beta-Li3N (P63/mmc), +1.5% uniaxial strain along [1-100]
functional: PBE+D4
energy relative to the unstrained cell: 0.548 meV/atom
uniaxial stress, positive in tension: 1.413 GPa

CuGaNi (P3m1), on the lattice of NiCuAl
functional: PBEsol
density of states within about 0.2 eV of the Fermi level: 0.560 states/eV per atom
mean Fermi velocity: 4.791 10⁵ m/s
Drude plasma energy (mean over directions): 5.926 eV
Drude plasma energy (in the basal plane): 5.584 eV
Drude plasma energy (along c): 6.558 eV
resistivity times mean free path, ρλ (mean over directions): 8.436 10⁻¹⁶ Ω m²

RbO3Br (R3m)
functional: GW (G0W0 from PBE)
computed band gap: 6.36 eV

CaIrSi₃ (I4mm)
functional: PBE
formation energy: -0.64 eV/atom

pyrite-type gold diantimonide, at 8 GPa
functional: LDA
volume: 23.1 Å³/atom
observed: AuSb2 (Pa-3) at ambient pressure: volume 24.60 Å³/atom (diffraction)

wurtzite mercury sulfide
functional: PBEsol
remark: doubtful
mean linear thermal expansion coefficient at 300 K: 2.959 10⁻⁶/K
thermal expansion coefficient across the c axis at 300 K: 0.733 10⁻⁶/K
observed: HgS (P3121): linear thermal expansion coefficient 18.1 10⁻⁶/K (in the basal plane, 293 to 473 K); HgS (zincblende, F-43m): linear thermal expansion coefficient 7.7 10⁻⁶/K (300 K)

BeSeTeZn (R3m), +2% uniaxial strain along [0001]
functional: PBEsol
transverse speed of sound in a polycrystal: 2.566 km/s
elastic Debye temperature: 301.4 K

Si₅Sn (I-4m2)
functional: PBEsol
shear modulus (Hill average): 50.33 GPa
Young's modulus (Hill average): 125.2 GPa
elastic constant C11: 155.5 GPa
elastic constant C12: 33.79 GPa
elastic constant C13: 55.46 GPa